When a randomly substituted solid solution of GdTi0.75Mn0.25O3 in No. 62 is calculated with HSE, the calculated electronic band gap is 1.63 eV. When C18H20Cu2I2N2O4S2 in No. 2 is calculated with r2SCAN+rVV10, the calculated electronic band gap is 0.29 eV. When YSBr in Pmmn is calculated with r2SCAN+rVV10, the calculated electronic band gap is 3.22 eV. When a randomly substituted solid solution of Ta2V0.25Fe0.75O6 in No. 136 is calculated with HSE, the calculated electronic band gap is 1.59 eV. When a random alloy of Lu0.75Gd0.25TaO4 in P2/c is calculated with HSE, the calculated electronic band gap is 5.74 eV. When zinc diarsenide in No. 96 is calculated with r²SCAN, the calculated electronic band gap is 1.33 eV. In the lab, ZnAs2 (monoclinic, P21/c) shows a band gap of 1.05 eV (exciton optical spectroscopy). We ran HSE on a random alloy of BaMo0.7Sn0.3(PO4)2 in P-1 and found that its calculated electronic band gap is 2.10 eV. When a randomly substituted solid solution of Mo0.625W0.375O3 in No. 14 is calculated with HSE, the calculated electronic band gap is 2.81 eV. When a random alloy of Ca₀.₃₆₉Ba₀.₆₃₁O in Fm3̄m, No. 225 is calculated with HSE, the calculated electronic band gap is 3.80 eV. We ran HSE on a random alloy of MoS1.5Te0.5 in P63/mmc and found that its calculated electronic band gap is 1.43 eV. We ran r²SCAN on SnCu3O4 in No. 8 and found that its calculated electronic band gap is 0.00 eV. We ran r2SCAN+rVV10 on TiAsS4 in No. 10 and found that its calculated electronic band gap is 0.00 eV. We ran r2SCAN+rVV10 on TlAg2RuBr8 in P2/m and found that its calculated electronic band gap is 0.00 eV. When a randomly substituted solid solution of VMo0.25P0.75O5 in No. 85 is calculated with HSE, the calculated electronic band gap is 1.66 eV. We ran HSE on a randomly substituted solid solution of La0.875Y0.125ScO3 in No. 62 and found that its calculated electronic band gap is 5.88 eV. When a random alloy of GeS0.104Se0.896 in Pnma is calculated with HSE, the calculated electronic band gap is 1.40 eV.